Simulation summary

Q: What does SevenNet-l3i5 (machine-learned potential) give for PbMg2SeTe2 in Imm2 (+1% [010] uniaxial strain)?
A: The volume is 36.6 Å³/atom.

Q: What does DFT (PBEsol) give for PdAu4Cu3Sn4 in C2/m (under 6 GPa)?
A: The volume is 17.3 Å³/atom.

Task: estimate the PET-OMat-S (machine-learned potential) result for TiAl in P-6m2.
Answer: volume 16.6 Å³/atom

Q: What does SCAN give for O3-type NaCoO2 (under 15 GPa)?
A: The volume is 8.6 Å³/atom.

Q: What does SevenNet-l3i5 (machine-learned potential) give for In4SbAs3 in P-43m?
A: The volume is 31.2 Å³/atom.

Q: What does DFT (PBEsol) give for MgCd2Zn3O6 in Cm?
A: The volume is 13.2 Å³/atom.

Task: estimate the r2SCAN meta-GGA result for diamond-cubic Ge in Fd-3m.
Answer: volume 22.9 Å³/atom
As measured, it has a volume of 22.64 Å³/atom (298 K, diffraction).

Task: estimate the DFT (PBE) result for Dy3CoGaS7 in P63.
Answer: volume 20.2 Å³/atom

Q: What does PBE+D3(BJ) give for WSeTe in P-6m2?
A: The volume is 22.0 Å³/atom.

Q: What does DFT (PBE) give for IrNi3Si8 in R-3m?
A: The volume is 14.0 Å³/atom.

Q: What does DFT (PBEsol) give for Ga2AlN3 in P3m1 (under 12 GPa)?
A: The volume is 10.5 Å³/atom.

Task: estimate the DFT (PBE) result for Ni8As6BiSb in Fmm2 (-3% [001] uniaxial strain).
Answer: volume 15.5 Å³/atom

Task: estimate the PET-OMat-S (machine-learned potential) result for Au4In3Sn in Pmm2.
Answer: volume 22.0 Å³/atom

Task: estimate the DFT (PBE) result for Ni.
Answer: volume 10.8 Å³/atom
As measured, it has a volume of 10.94 Å³/atom (diffraction).

Q: What does DFT (PBE) give for WAl5 in P6322?
A: The volume is 15.5 Å³/atom.

Q: What does SevenNet-0+D3(BJ) (machine-learned potential) give for CdZn3S2Se2 in P3m1 (-1.2% uniaxial strain along [1-100])?
A: The volume is 22.3 Å³/atom.